| Crystal | Symmetry | System | Method | Result | lab value |
|---|---|---|---|---|---|
| GeSi7 | P-4m2 | -1% isotropic strain within the (001) plane | PBE0 | computed VBM–CBM gap 1.71 eV | - |
| PbSnO3 | P4mm | - | GGA-PBE | volume 14.5 Å3/atom | PbSnO3 (Fd-3m): volume = 15.39 Å³/atom (diffraction) |